Simulation summary

## TaRu (P4/mmm)
LAK results
volume: 16.4 Å³ per atom
measured: volume = 15.37 Å³/atom (diffraction)

## Cd3Zn2Se3Te2 (Cm)
PET-OMat-S (machine-learned potential) results
remark: without LO-TO splitting
highest zone-center phonon: 197 cm⁻¹

## 2H delafossite InAgO2
Hartree-Fock results
calculated smallest direct gap: 10.80 eV
measured: InAgO2 (3-layer polytype, R-3m): smallest direct gap = 3.0 eV (powder, diffuse reflectance)

## ordered Zn0.5Cd0.5Te (P-4m2), +3% uniaxial deformation along [110], cell otherwise fixed
r²SCAN results
hole mass (harmonic mean over directions): 0.222 m_e
energy relative to the unstrained cell: 4.823 meV/atom
uniaxial stress, positive in tension: 1.742 GPa